Computed values

ZrPd$_6$Au (P4/mmm, tetragonal) / DFT-r2SCAN / compression modulus: 176 GPa
DyPt2In (P6_3/mmc), (11-20)-oriented surface / DFT-r2SCAN / work function: 4.00 eV
Sc$_5$C$_2$Br$_9$ (P$\bar{1}$, triclinic) / DFT-r2SCAN / V/N: 26.5 A^3/atom
CdZn$_3$Te$_4$ (P$\bar{4}$3m, cubic), H$_\text{i}$ center / the study of a defect in DD-RSH-CAM (with r2SCAN+rVV10's lattice and size correction) / defect acceptor ionization energy E$_A$ − E$_V$ from DD-RSH-CAM: 1.30 eV / depth of the deepest CTL from the closest band edge (DD-RSH-CAM functional): 1.20 eV / interstitial H donor level below the CBM (DD-RSH-CAM): 1.20 eV / DD-RSH-CAM defect formation energy of the +1 hydrogen interstitial at the valence band edge (relative to gaseous H$_2$): 1.13 eV
Cs$_4$Fe$_2$O$_5$ (C2/c, monoclinic) / r2SCAN+U / V/N: 22.6 A^3/atom
Ba$_2$ZnSb$_2$ (Ibam, orthorhombic) / r2SCAN+rVV10 / compression modulus: 37 GPa
MgZr$_4$N$_5$ (I4/m, tetragonal) / DFT-r2SCAN / shear modulus: 168 GPa / elastic modulus: 410 GPa
Y$_2$ZrO$_5$ (P2$_1$/c, monoclinic) / an estimate of Ce³⁺'s light (PBEsol ΔSCF and a learned potential's force constants) / estimated Ce³⁺ Stokes shift: 0.24 eV / estimated spectral width of each of the two luminescence bands of trivalent cerium at 300 K: 214 meV
copper aluminate spinel / DFT-r2SCAN / V/N: 9.4 A^3/atom; vs experimental value: volume 9.33 Å³/atom (diffraction)
Ga$_2$Ge$_2$O$_7$ (C2/c, monoclinic), (110) face / DFT-r2SCAN / surface energy per unit area: 1.11 J/m^2
Ta$_2$Rh$_5$Ge (Pbam, orthorhombic) / DFT-r2SCAN / magnetization M: 0.00 μ_B/atom
CuCd$_2$AlSe$_4$ (I$\bar{4}$, tetragonal) / r2SCAN+rVV10 / magnetization M: 0.00 μ_B/atom
Th$_5$Al$_6$ (Cmmm, orthorhombic) / DFT-r2SCAN / formation energy per atom: -0.40 eV per atom
VW (Cmmm, orthorhombic), (111) face / BEEF-vdW, on RPBE's structures / energy of adsorption E$_{ad}$ of oxygen at the BEEF-vdW level: -2.19 eV / energy of adsorption E$_{ad}$ of nitrogen at the BEEF-vdW level: -1.91 eV / ΔE_N* − ΔE_O* from BEEF-vdW: 0.28 eV
Fe$_5$Pt$_3$ (P4/mmm, tetragonal) / DFT-r2SCAN (remark: the magnetic order is undecided) / magnetization M: 2.04 μ_B/atom
HfNbB$_2$ (Amm2, orthorhombic) / DFT-r2SCAN / formation energy per atom: -0.84 eV per atom
crednerite (CuMnO$_2$), (100) face / r2SCAN+U+rVV10 / VBM depth below vacuum: 5.58 eV
KBa$_2$As$_5$ (Cmc2$_1$, orthorhombic) / r2SCAN+rVV10 / magnetization M: 0.00 μ_B/atom
In2AlP3 (Imm2) / DFT-HSE06 / theoretical bandgap energy: 2.19 eV
ZrTiZnN (Cmcm) / DFT-r2SCAN / magnetization M: 0.00 μ_B/atom
Mg$_2$SnSiAs$_4$ (I$\bar{4}$, tetragonal) / r2SCAN+rVV10 / formation energy per atom: -0.40 eV per atom
Cd2ZnO3 (Imm2) / HSE06+D3 / magnetization M: 0.00 μ_B/atom
AlB2-type titanium diboride (P6/mmm, hexagonal), (10$\bar{1}$1) face / the study of adsorption in HSE06+D4 (starting from r2SCAN's structures) / HSE06+D4 adsorption energy of oxygen: -2.18 eV
Si2Te (Cmcm) / r2SCAN+rVV10 / V/N: 25.9 A^3/atom